DFT-PBE run on Au [Fm-3m], (111)-oriented surface, film thickness 9.4 Å finished: vacuum work function = 5.02 eV [observed: work function 5.31 eV ((111) face)]